DFT results

DFT-r2SCAN predicts that tetragonal IrPdNi4Ge4Si2 (space group I4mm) (under biaxial strain of +0.8% in the (100) plane) has a density of states within about 0.4 eV of the Fermi level of 0.455 states/eV per atom, an energy relative to the unstrained cell of 1.329 meV/atom and a mean in-plane stress, positive in tension of 1.923 GPa. evGW@r2SCAN gives tetragonal K2TlNbO4 (space group I-42m) a theoretical smallest direct gap of 5.906 eV. PET-OMat-S (machine-learned potential) predicts that tetragonal MnSn2 (space group P4/mmm) (remark: not the ground state) has a volume of 23.3 Å³ per atom. In experiments on MnSn2 (I4/mcm), the volume is 19.94 Å³/atom (157 K, diffraction). DFT (LDA) predicts that 3R graphite (C) (+1% axial strain in the [11-20] direction) has a volume of 8.4 Å³ per atom. Experimentally, unstrained C (R-3m) has a volume of 8.74 Å³/atom (diffraction). PBEsol+U gives MnGeF6 (space group P-1) a theoretical band gap of 3.43 eV. DFT-r2SCAN gives trigonal Hg2Be2SeTe3 (space group P3m1) a density of 6.670 g/cm³, a mean distance to the nearest neighbour of 2.526 Å, a lattice constant a of 4.218 Å, a lattice constant c of 14.23 Å and a mean distance from the Be site to its 4 nearest neighbours of 2.525 Å. EV93 gives rhombohedral Cu2NiSn (space group R3m) (at p = 2.5 GPa) a density of states within about 0.2 eV of the Fermi level of 0.407 states/eV per atom. DFT-PBEsol gives monoclinic CaNb2S6 (space group C2/m) (-1% axial strain in the [100] direction) an energy relative to the unstrained cell of 0.329 meV/atom and a uniaxial stress, positive in tension of -0.396 GPa. DFT-r2SCAN gives tetragonal V4CrSi3 (space group I4/mcm) a volume of 12.6 Å³ per atom. DFT-PBEsol predicts that rhombohedral Mg2Cd5Te7 (space group R3m) (under biaxial strain of +0.75% in the (0001) plane) has a theoretical smallest direct gap of 0.947 eV. vdW-DF3-opt2 predicts that tetragonal VZnGa2 (space group I-4m2) (-1.2% axial strain in the [001] direction) has a density of states within about 0.2 eV of the Fermi level of 0.522 states/eV per atom, a mean Fermi velocity of 3.512 10⁵ m/s, an energy relative to the unstrained cell of 1.274 meV/atom and a uniaxial stress, positive in tension of -2.350 GPa. PET-OMat-S (machine-learned potential) gives tetragonal FeSiAl (space group I4mm) an energy of formation of -0.34 eV per atom.